First-principles data

| Formula | Space group | Theory | Volume [Å^3/atom] | measured |
|---|---|---|---|---|
| Rb$_{2}$S$_{2}$ (dirubidium disulfide) | P-62m | r²SCAN+rVV10 | 33.9 | Rb2S2 (R-3m): volume = 39.38 Å³/atom (diffraction) |